First-principles data

Within PET-OMat-S (machine-learned potential), Sn₂Si₄GeC in Pm, No. 6 is found to have a volume of 21.3 Å³/atom.

Within r2SCAN+D3(BJ)-ATM, ZrTiNbSb in I4/mmm, No. 139 is found to have a volume of 19.4 Å³/atom.

Within PBEsol, TaNbW₂ in Pmmm, No. 47 is found to have a volume of 16.5 Å³/atom.

Mg2Zn3Se3Te2 in R3m was studied in SevenNet-0 (machine-learned potential), where its volume equals 27.4 Å³/atom.

Within r2SCAN, TaCoPtAl in F-43m, No. 216 is found to have a volume of 14.7 Å³/atom.

NpAsSe in P4/nmm, No. 129 was studied in LDA, where its volume equals 20.4 Å³/atom.

Y2Mo2O7 in Fd-3m (at 5 GPa) was studied in PBEsol, where its volume equals 11.8 Å³/atom. In the lab, Y2Mo2O7 (Fd-3m) at ambient pressure shows a volume of 12.17 Å³/atom (diffraction).

Pd₃Al in I4/mmm, No. 139 was studied in r2SCAN-L, where its volume equals 14.8 Å³/atom.

Within PBEsol, MnNi₆Zn in P-6m2, No. 187 (uniaxial strain ∥ [1-100]: -2.4%) is found to have a volume of 10.8 Å³/atom.

InSb₄Te₇ in P-3m1, No. 164 was studied in rev-vdW-DF2, where its volume equals 32.2 Å³/atom.

Ag3CuRu2 in Amm2 (-1.5% biaxial strain in the (001) plane) was studied in r2SCAN, where its volume equals 15.3 Å³/atom.

Within PBEsol, ScCu₇O₁₂ in Im-3, No. 204 is found to have a volume of 9.3 Å³/atom.